Formula; Space group; Case; Functional; Remark; Result; experimental value
Zn2SiF8; C2/m; (010) face, thickness t = 9.7 Å; AM05; -; electron affinity 4.38 eV; -
HgC4N2H4Br2; C2/m; -; r²SCAN; -; "lattice constant a 12.56 Å; lattice constant c 3.983 Å; density 3.723 g/cm³; β of the conventional cell 91.55 °; shortest distance between two atoms 1.083 Å"; -
La2Ru3CoGa4; P-4m2; neutral ruthenium monovacancy (site 1 of 3), 30-atom host supercell; r²SCAN+rVV10; -; density of states within about 0.4 eV of the Fermi level 0.671 states/eV per atom; -
CsAlH2; Cmcm; (100) face, thickness t = 14.8 Å; r²SCAN+SOC; doubtful: it includes the strain energy of another functional's geometry; surface energy 0.36 J/m2; -
Hf10Ga6C; P-31m; -; HSE; doubtful: it includes the strain energy of another functional's geometry; formation energy -0.61 eV/atom; -
Zr3TiN4; C2/m; oxygen-on-nitrogen substitution (next to 2 Ti and 4 Zr), 25% O substitution; MS1; -; density of states within about 0.4 eV of the Fermi level 0.380 states/eV per atom; -
GaSn2Sb; I-42d; -; r²SCAN; -; volume 32.3 Å³/atom; -
ZnHgGe2P2As2; P1; -; r²SCAN; -; bulk modulus 73 GPa; -
BaCuPS4; I-4; (100) surface, 6.8 Å film; HSE; -; ionization potential 5.98 eV; -
PtTiNb2S8; P3m1; -; rVV10; -; density of states within about 0.4 eV of the Fermi level 0.401 states/eV per atom; -
Ti2TaAl9; Fmmm; -; r²SCAN; -; density of states within about 0.4 eV of the Fermi level 0.330 states/eV per atom; -
Sc5Pt4Sn; P4/mmm; zirconium-on-scandium substitution (site 3 of 3), 1 out of 20; r²SCAN+SOC; -; density of states within about 0.4 eV of the Fermi level 0.615 states/eV per atom; -
BaSi2; P4_332; rubidium-on-barium substitution, 1 out of 8; r²SCAN; -; "computed widest gap near the Fermi level 0.225 eV; computed gap between filled and empty levels 0.000 eV"; undoped BaSi2 (phase not stated): band gap = 1.3 eV (approximate value)
Mg2Tl; P-62m; (10-10) face, thickness t = 21.1 Å; HSEsol; doubtful: it includes the strain energy of another functional's geometry; surface energy 0.71 J/m2; -
Ba7Al10; R-3m; neutral aluminum monovacancy (site 2 of 3), 34-atom host supercell; GGA-PBEsol; -; density of states within about 0.4 eV of the Fermi level 0.580 states/eV per atom; -
LaHfNO2; I2_12_12_1; sulfur-on-nitrogen substitution, 1 out of 6; r²SCAN; -; "computed widest gap near the Fermi level 2.731 eV; computed gap between filled and empty levels 0.000 eV"; undoped LaHfNO2 (Pnma): band gap = 3.35 eV
TiAlN; I-4m2; (100) face, thickness t = 4.2 Å; HSE; -; density of states within about 0.2 eV of the Fermi level 0.489 states/eV per atom; -
DyAl2Si2; P-3m1; -; SevenNet-0 (machine-learned potential); not the ground state; volume 20.1 Å³/atom; volume = 19.93 Å³/atom (diffraction)
Rb2HfF6; P-3m1; (11-20) face, thickness t = 6.1 Å; HSE; -; computed smallest direct gap 8.045 eV; -
Heusler NbRu2Al; -; germanium-on-aluminum substitution, 1 out of 8; PET-MAD-S 1.6 (machine-learned potential); -; substitution energy 1.12 eV; -
W3B2; P4/mbm; (101) face, thickness t = 5.6 Å; HSE; -; computed band gap 0.00 eV; -
Ti5Al2C3 MAX phase; -; tin-on-titanium substitution (site 3 of 3), 1 out of 20; r²SCAN+SOC; -; density of states within about 0.4 eV of the Fermi level 0.330 states/eV per atom; -
RuCoAl; F-43m; neutral aluminum monovacancy, 24-atom supercell, referenced to the pure elements; GGA-PBEsol; -; formation energy 0.50 eV; -
Li2Ba2SbBi; P-6m2; selenium-on-bismuth substitution, 1 out of 4; WC; doubtful: it includes the strain energy of another functional's geometry; substitution energy -1.01 eV; -
KNa2P; -; (110) thin film, ≈8-Å-thick layer, indices in the ordered crystal's lattice basis; r²SCAN; -; electron affinity 2.65 eV; -
Ti3Ir2NiInAl2; Amm2; neutral aluminum monovacancy, 27-atom host supercell; HSE; -; density of states within about 0.4 eV of the Fermi level 0.318 states/eV per atom; -
CoAl6Ge2; P-62m; (10-10) surface, 23.0 Å film; HISS; doubtful: it includes the strain energy of another functional's geometry; surface energy 0.84 J/m2; -
ScZrZn2; Cmcm; (010) face, thickness t = 9.3 Å; GGA-PBEsol; -; work function 4.00 eV; -
AlAsSiS; P3m1; -; HSEsol; -; computed band gap 1.83 eV; -
Ca2SeTe; P4/mmm; arsenic-on-selenium substitution, 25% As substitution; r²SCAN; -; "computed widest gap near the Fermi level 1.307 eV; computed gap between filled and empty levels 0.000 eV"; -
GaAlB2As4; Amm2; mercury-on-gallium substitution, 1 out of 4; r²SCAN; doubtful; "net spin moment of the cell 0.220 μB; largest spin moment on one atom 0.036 μB"; -
AgInSTe; Cc; -; PET-OMat-S+D3(BJ) (machine-learned potential); -; formation energy -0.33 eV/atom; -